When tetragonal Ti₂Nb₂WRu₃ (space group #107) is calculated with DFT (r2SCAN), the crystallographic density Dx is 10.32 g/cm^3, the mean nearest-neighbor separation is 2.697 Å, the lattice parameter a is 4.429 Å and the unit-cell parameter c is 25.21 Å. When Pd3Pt2Fe3 (space group R-3m) is calculated with DFT (r2SCAN) (remark: not the ground state), the crystallographic density Dx is 12.71 g/cm^3, the mean nearest-neighbor separation is 2.546 Å, the lattice parameter a is 4.330 Å, the unit-cell parameter c is 21.18 Å and the mean distance between the Pd site and its first-shell neighbors is 2.806 Å. When monoclinic C₅Cl₃BrOS (space group #14) is calculated with HSE06+D3, the crystallographic density Dx is 2.070 g/cm^3, the mean nearest-neighbor separation is 1.507 Å, the lattice parameter a is 4.140 Å, the cell length b is 12.22 Å, the unit-cell parameter c is 18.95 Å and the interaxial angle β in the conventional cell is 99.75 °. When double perovskite barium manganese tungstate is calculated with DFT (r2SCAN) (remark: not the ground state), the crystallographic density Dx is 7.305 g/cm^3, the mean nearest-neighbor separation is 2.153 Å, the lattice parameter a is 8.214 Å and the average W-site bond length (6 nearest neighbors) is 1.935 Å. As measured, it has a = 8.203 Å (X-ray powder diffraction). When SrCaAu2Pb2 (space group P-3m1) is calculated with DFT (r2SCAN), the crystallographic density Dx is 9.675 g/cm^3, the mean nearest-neighbor separation is 3.031 Å, the lattice parameter a is 4.926 Å, the unit-cell parameter c is 7.646 Å and the average Pb-site bond length (3 nearest neighbors) is 2.847 Å. We ran DFT-PBEsol on alpha-cadmium phosphide and found that its crystallographic density Dx is 5.704 g/cm^3, its mean nearest-neighbor separation is 2.538 Å, its lattice parameter a is 8.718 Å, its unit-cell parameter c is 12.23 Å and its mean distance between the Cd site and its first-shell neighbors is 2.605 Å. Experimentally, it has a density of 5.6 g/cm³ (tetragonal Zn3P2 type, X-ray) and a = 8.746 Å (tetragonal, 300 K). We ran r2SCAN+rVV10 on triclinic Pb₅SiO₈ (space group #2) and found that its crystallographic density Dx is 9.179 g/cm^3, its mean nearest-neighbor separation is 1.991 Å, its lattice parameter a is 5.162 Å, its cell length b is 5.356 Å, its unit-cell parameter c is 8.016 Å and its average Si-site bond length (6 nearest neighbors) is 1.811 Å. We ran DFT (r2SCAN) on orthorhombic tantalum arsenide (space group #63) and found that its crystallographic density Dx is 12.51 g/cm^3, its mean nearest-neighbor separation is 2.607 Å, its lattice parameter a is 3.477 Å, its cell length b is 9.304 Å, its unit-cell parameter c is 12.59 Å and its mean distance between the Ta site and its first-shell neighbors is 2.689 Å. We ran DFT (r2SCAN) on tetragonal Ga₂CS (space group #122) and found that its crystallographic density Dx is 4.820 g/cm^3 and its lattice parameter a is 5.074 Å. We ran DFT-PBEsol on hexagonal CsNbCl₃ (space group #194) and found that its crystallographic density Dx is 4.162 g/cm^3, its mean nearest-neighbor separation is 2.729 Å, its lattice parameter a is 7.677 Å, its unit-cell parameter c is 5.193 Å and its average Nb-site bond length (6 nearest neighbors) is 2.556 Å. We ran r2SCAN+D3(BJ) on hexagonal molybdenum disulfide (space group #186) and found that its crystallographic density Dx is 5.009 g/cm^3, its mean nearest-neighbor separation is 2.415 Å, its lattice parameter a is 3.206 Å and its average Mo-site bond length (6 nearest neighbors) is 2.415 Å. Experimentally, MoS2 (molybdenite, P63/mmc) has a density of 5.05 g/cm³. When YSc4AlN6 (space group P3m1) is calculated with hybrid DFT (HSE06), the crystallographic density Dx is 4.648 g/cm^3, the mean nearest-neighbor separation is 2.228 Å, the lattice parameter a is 3.179 Å, the unit-cell parameter c is 15.50 Å and the average Al-site bond length (6 nearest neighbors) is 2.149 Å. We ran DFT (r2SCAN) on tetragonal ordered Ca₀.₅Ba₀.₅TiO₃ (space group #99) and found that its crystallographic density Dx is 5.019 g/cm^3, its lattice parameter a is 3.912 Å and its average Ba-site bond length (8 nearest neighbors) is 2.779 Å. We ran DFT (r2SCAN) on C (space group C2/m) and found that its crystallographic density Dx is 3.273 g/cm^3, its mean nearest-neighbor separation is 1.520 Å, its lattice parameter a is 7.045 Å, its cell length b is 2.515 Å, its unit-cell parameter c is 4.283 Å and its interaxial angle β in the conventional cell is 105.4 °. In the lab, C (graphite, P63/mmc) shows a density of 2.22 g/cm³ (theoretical density). When hexagonal WVS₂Te₂ (space group #187) (spins alternating (10-10) planes) is calculated with rev-vdW-DF2, the crystallographic density Dx is 7.469 g/cm^3 and the mean nearest-neighbor separation is 2.558 Å. We ran DFT-PBEsol on tetragonal CaLaRh₄Ge₄ (space group #123) and found that its crystallographic density Dx is 8.187 g/cm^3, its mean nearest-neighbor separation is 2.591 Å, its lattice parameter a is 4.138 Å, its unit-cell parameter c is 10.44 Å and its average Rh-site bond length (4 nearest neighbors) is 2.440 Å. When Zr5Rh4Co (space group P4/mmm) is calculated with DFT-PBEsol, the crystallographic density Dx is 9.123 g/cm^3, the mean nearest-neighbor separation is 2.789 Å, the lattice parameter a is 3.233 Å, the unit-cell parameter c is 16.14 Å and the mean distance between the Zr site and its first-shell neighbors is 2.946 Å. We ran hybrid DFT (HSE06) on triclinic ordered BeAl₀.₅Ga₀.₅SiAs₃ (space group #1) and found that its crystallographic density Dx is 4.276 g/cm^3, its mean nearest-neighbor separation is 2.298 Å, its lattice parameter a is 6.636 Å, its cell length b is 6.638 Å, its unit-cell parameter c is 7.379 Å and its average As-site bond length (4 nearest neighbors) is 2.358 Å. We ran DFT-PBEsol on monoclinic CaLaCuAsP (space group #8) and found that its crystallographic density Dx is 4.787 g/cm^3, its mean nearest-neighbor separation is 2.684 Å, its lattice parameter a is 7.305 Å, its cell length b is 12.65 Å, its unit-cell parameter c is 7.848 Å and its interaxial angle β in the conventional cell is 90.03 °. We ran r2SCAN+rVV10 on monoclinic Ni₂CuAuSe₈ (space group #12) and found that its crystallographic density Dx is 6.985 g/cm^3, its mean nearest-neighbor separation is 2.405 Å, its lattice parameter a is 9.626 Å, its cell length b is 7.264 Å, its unit-cell parameter c is 8.247 Å and its interaxial angle β in the conventional cell is 123.6 °. We ran DFT (r2SCAN) on cubic TiPdNi₄ (space group #216) (+2.4% uniaxial strain along [001]) and found that its crystallographic density Dx is 8.923 g/cm^3, its mean nearest-neighbor separation is 2.450 Å, its shortest center-to-vertex distance in the Ti coordination polyhedron is 2.722 Å, its maximum first-shell bond length around titanium is 2.865 Å and its average transverse strain is -0.709 %. We ran DFT (r2SCAN) on MnAg3 (space group Pm-3m) (remark: not the ground state) and found that its crystallographic density Dx is 9.179 g/cm^3, its mean nearest-neighbor separation is 2.893 Å, its lattice parameter a is 4.091 Å and its average Ag-site bond length (12 nearest neighbors) is 2.893 Å. We ran DFT (r2SCAN) on orthorhombic PbZn₂SnSe₄ (space group #47) and found that its crystallographic density Dx is 6.740 g/cm^3, its mean nearest-neighbor separation is 2.855 Å, its lattice parameter a is 4.065 Å, its cell length b is 5.739 Å, its unit-cell parameter c is 8.157 Å and its average Se-site bond length (6 nearest neighbors) is 2.876 Å. When Zr4Ti4ZnAg3 (space group I4mm) is calculated with DFT (r2SCAN), the crystallographic density Dx is 6.915 g/cm^3, the mean nearest-neighbor separation is 2.839 Å, the lattice parameter a is 4.931 Å, the unit-cell parameter c is 18.67 Å and the average Zn-site bond length (14 nearest neighbors) is 3.102 Å. When rhombohedral lanthanum lutetium oxide (space group #167) is calculated with DFT (r2SCAN), the crystallographic density Dx is 8.113 g/cm^3, the mean nearest-neighbor separation is 2.226 Å, the lattice parameter a is 5.971 Å, the unit-cell parameter c is 14.39 Å and the average La-site bond length (3 nearest neighbors) is 2.323 Å. We ran DFT (r2SCAN) on trigonal V₁₀Si₆C (space group #162) and found that its crystallographic density Dx is 5.466 g/cm^3, its mean nearest-neighbor separation is 2.281 Å, its lattice parameter a is 7.103 Å, its unit-cell parameter c is 4.798 Å and its mean distance between the V site and its first-shell neighbors is 2.394 Å. We ran DFT (r2SCAN) on Nb2P3 (space group Cmcm) and found that its crystallographic density Dx is 5.745 g/cm^3, its mean nearest-neighbor separation is 2.511 Å, its lattice parameter a is 3.196 Å, its cell length b is 24.06 Å, its unit-cell parameter c is 4.191 Å and its mean distance between the P site and its first-shell neighbors is 2.526 Å. We ran DFT (r2SCAN) on monoclinic indium arsenate (space group #14) and found that its crystallographic density Dx is 6.510 g/cm^3, its mean nearest-neighbor separation is 1.871 Å, its lattice parameter a is 5.472 Å, its cell length b is 4.677 Å, its unit-cell parameter c is 5.370 Å and its interaxial angle β in the conventional cell is 109.6 °. When tetragonal CrAg₅P (space group #123) is calculated with DFT-PBEsol (remark: not the ground state), the crystallographic density Dx is 8.616 g/cm^3, the mean nearest-neighbor separation is 2.648 Å, the lattice parameter a is 4.190 Å, the unit-cell parameter c is 6.832 Å and the mean distance between the Ag site and its first-shell neighbors is 2.759 Å. When monoclinic FeCd₂SeTe₂ (space group #12) is calculated with DFT-PBEsol, the crystallographic density Dx is 7.196 g/cm^3. When rhombohedral Ba₂RhAu (space group #160) is calculated with DFT (r2SCAN), the crystallographic density Dx is 6.124 g/cm^3, the mean nearest-neighbor separation is 3.003 Å, the lattice parameter a is 4.610 Å, the unit-cell parameter c is 25.39 Å and the average Rh-site bond length (3 nearest neighbors) is 2.662 Å. We ran rVV10 on triclinic C₅₆H₆₂Sn₂ (space group #2) and found that its crystallographic density Dx is 1.445 g/cm^3, its mean nearest-neighbor separation is 1.155 Å, its lattice parameter a is 8.381 Å, its cell length b is 11.24 Å, its unit-cell parameter c is 12.28 Å and its average Sn-site bond length (4 nearest neighbors) is 2.189 Å.